crystal	space group	case	experiment	method	remark	work function Φ [eV]
La1 Ni3 Zn2	-	film, in (110) orientation,, about 12 Å thick, orientation given in the ordered crystal's axes, with copper in place of the outermost nickel	-	DFT-HSE06	-	3.4
Rh2NiAl4	R-3m	(0001) surface, 13.3 Å film	-	r²SCAN+rVV10	-	4.4
As1 Ti1 Zr1	I4/mmm	(100)-oriented surface, 3.7 Å thick layer	-	DFT-HSE06	-	3.6
ScMn4P2	P42/mnm	(100) surface, 13.5 Å film	-	r²SCAN+rVV10	doubtful	4.9
In1 Se4 Y5	I4/m	(100)-oriented surface, 9.2 Å thick layer	-	MS-B86bl	-	2.8
Ag8 Mg1 Sn2	C2/m	(110)-oriented surface, 7.9 Å thick layer	-	HSE12s	-	4.2
LiTaRuSi	F-43m	(110) surface, 14.8 Å film	-	vdW-DF-cx	-	3.4
YAg8	I4/mmm	(110) surface, 12.4 Å film	-	DFT-PBEsol	-	4.2
Na	Im-3m	(111)-oriented surface, 4.8 Å thick layer	Na (Im-3m): work function 2.75 eV	WC	-	2.7
Ir6Al2B	-	(111) film, about 9 Å thick (on the ordered crystal's own axes), with Ga for the outermost Al	-	DFT-PBEsol	-	5.4
NbW3S7Se	Cm	sheet, 2 layers	-	r²SCAN+D3(BJ)	doubtful	5.9
L21 ScNi₂Ga	-	(110)-oriented surface, 10.5 Å thick layer	-	DFT-HSE06	-	3.8
Ge1 Ir6 Zn5	Cmmm	(010)-oriented surface, 19.1 Å thick layer	-	DFT-PBEsol	-	5.1
Hf2PdNi3Al2	P3m1	(11-20) surface, 10.2 Å film	-	r²SCAN+rVV10	-	4.5
Ba1 Cd2 Ge2 Li2	R-3m	(10-11)-oriented surface, 11.7 Å thick layer	-	TM	-	3.5
Ga2 Ir1 O6	-	film, in (010) orientation,, roughly 10 angstroms thick, using the ordered phase's crystallographic axes	-	DFT (LDA)	-	7.1
Pt4 Rh1 V5	P4/mmm	(110)-oriented surface, 3.8 Å thick layer	-	DFT-HSE06	-	4.7
Au3 Ca2 Y1	Cmmm	(010)-oriented surface, 15.2 Å thick layer	-	DFT-PBEsol	-	3.0
Au1 Pt2 Sr6	P-31m	(11-20)-oriented surface, 14.8 Å thick layer	-	DFT-r2SCAN	-	2.6
Hg1 Ti1	P4/mmm	(101)-oriented surface, 14.4 Å thick layer	-	DFT-HSE06	-	4.5
Al1 Ir1 Ru1 Ti1	-	film, in (110) orientation,, with a thickness of about 11 Å	-	SG4	-	4.5
NiAs-type TiSe	-	(11-20)-oriented surface, 10.1 Å thick layer	-	v2-sregTM	-	3.9
Ga1 La2 Ni2	C2/c	(010)-oriented surface, 8.2 Å thick layer	-	HSEsol	-	3.0
VMo4Si3	-	(101) film, about 11 Å thick (on the ordered crystal's own axes)	-	DFT-r2SCAN	-	4.3
SrRu2Ge2	Fddd	(010) surface, 7.8 Å film	-	rMS-RPBEl	-	3.9
Pd8Al	I4/mmm	(001) surface, 7.7 Å film	-	DFT-HSE06	-	4.9
RbAgInCl6	C2	(100) surface, 6.9 Å film	-	DFT-r2SCAN	-	6.9
As2 Ca1 Co1 Ru1	I-4m2	(100)-oriented surface, 7.9 Å thick layer	-	DFT-PBEsol	-	4.3
Rh5 Sc4 Zr1	P4/mmm	(110)-oriented surface, 9.1 Å thick layer	-	DFT-HSE06	-	4.0
Ba4 Ca1 Zn1	P4/mmm	(101)-oriented surface, 8.0 Å thick layer	-	AM05	-	0.6
Au1 In2 Pd1	Fm-3m	(110)-oriented surface, 7.0 Å thick layer	-	TM	-	4.5
Ba2 Pt1	R-3m	(11-20)-oriented surface, 6.8 Å thick layer	-	DFT-HSE06	-	2.3